1. AgNCO (R3m), cell parameters taken from NaNCO: r²SCAN hole effective mass (harmonic mean over directions) 1.133 m0
2. La<sub>4</sub>TiPS<sub>2</sub> (P2/m): r²SCAN (remark: doubtful) largest single-site spin moment (m<sub>max</sub>) 2.151 μ_B
3. HfCuPb (Pnma), +1% equibiaxial strain in (100): PBEsol cell volume per atom 19.2 Å³/atom
4. CuZn<sub>5</sub> (Cmmm), cell parameters taken from AgZn<sub>5</sub>: r²SCAN average DOS within approximately ±0.2 eV of the Fermi level 0.305 states/eV per atom
5. TiTa<sub>3</sub>B<sub>4</sub> (Pmm2): r2SCAN+rVV10 (remark: doubtful: it includes the strain energy of another functional's geometry) E<sub>form</sub> -0.91 eV atom⁻¹
6. zinc-blende SiGe (F-43m): PBEsol isotropic Poisson ratio (VRH) 0.220, hardness (Vickers, empirical estimate) 8.497 GPa, longitudinal sound velocity v<sub>l</sub> (polycrystalline) 6.339 km/s, aggregate shear-wave velocity V<sub>S</sub> 3.799 km/s, θ<sub>D</sub> from the mean sound velocity 450.4 K
7. Ir4Ni2Pd3 (Immm): MACE-MPA-0 (machine-learned potential) cell volume per atom 14.0 Å³/atom
8. ZrNbPd<sub>12</sub>Sb<sub>2</sub> (I4/mmm): MS-PBEl theoretical bandgap 0.00 eV
9. NbMo (Pm-3m): PBEsol average DOS within approximately ±0.2 eV of the Fermi level 0.564 states/eV per atom, mean Fermi speed 8.686 10⁵ m/s, Voigt–Reuss–Hill shear modulus 87.97 GPa, E<sub>VRH</sub> 234.4 GPa, stiffness matrix element C11 409.3 GPa, stiffness matrix element C12 144.4 GPa
10. SrMnCdP (P4/nmm): PBEsol cell volume per atom 21.3 Å³/atom
11. Hf<sub>3</sub>ZrAs<sub>4</sub>O<sub>2</sub> (Amm2): MACE-MPA-0 (machine-learned potential) (remark: without LO-TO splitting) highest-frequency Γ mode without LO–TO splitting 637 1/cm
12. rock-salt YSe (Fm-3m): LDA cell volume per atom 22.6 Å³/atom; vs measured: volume = 23.19 Å³/atom (diffraction)